Computed values

compound & space group & system & method & remark & result & experiment \\
\hline
AlN (aluminum nitride) & No. 216 & - & GLLB-SC & - & calculated smallest valence-to-conduction band gap at the same k-point 6.227 eV & AlN (F-43m): smallest direct gap = 5.93 eV (film, spectroscopic ellipsometry) \\
Zn3InGaO6 & No. 160 & uniaxially strained by +3% along [0001], zero transverse strain & MACE-MPA-0 (machine-learned potential) & - & energy relative to the unstrained structure 7.490 meV/atom; axial stress under uniaxial loading (tensile positive) 6.350 GPa & - \\
TaVS5 & No. 38 & - & DFT-PBEsol & - & V/N 22.8 Å³ per atom & - \\
ordered KCaCl2.5Br0.5 & No. 65 & - & RPBE & doubtful: it includes the strain energy of another functional's geometry & ΔH_f -2.13 eV atom⁻¹ & - \\
MoSi2 & Fm-3m & - & DFT-PBE & - & electronic density of states near the Fermi level (within about 0.2 eV) 0.821 states/eV per atom; average Fermi velocity 4.189 10⁵ m/s; structural energy difference relative to the P6222 form 808.2 meV/atom & - \\
WRu3O8 & No. 47 & +1% equibiaxial strain in (001) & DFT-PBEsol & - & V/N 10.7 Å³ per atom & - \\
FeNbS4 & No. 187 & - & DFT (LDA) & - & electronic density of states near the Fermi level (within about 0.2 eV) 0.694 states/eV per atom; spin polarization ratio near the Fermi energy -11.32 %; highest spin magnetic moment among all atomic sites 1.182 μ_B & - \\
LiBiCrO4 & No. 95 & - & DFT-r2SCAN & - & calculated gap between occupied and unoccupied bands at the sampled k-points (may overestimate the band gap, reported as 0 below 0.1 eV) 0.65 eV & - \\
ordered In0.5Al0.5P & No. 156 & fixed InGaP2 cell & DFT-r2SCAN & - & electron effective mass 0.38 m0 & - \\
Sc2InN3 & Immm & - & PET-MAD-S 1.6 (machine-learned potential) & - & ΔH_f -1.45 eV atom⁻¹ & - \\
Al3As2Sb & P3m1 & +0.75% uniaxial strain along [1-100] & PBE0@PBE & - & calculated band gap 1.64 eV & - \\
Ga5YN6 & No. 8 & - & DFT-PBEsol & - & electron effective mass 0.17 m0 & - \\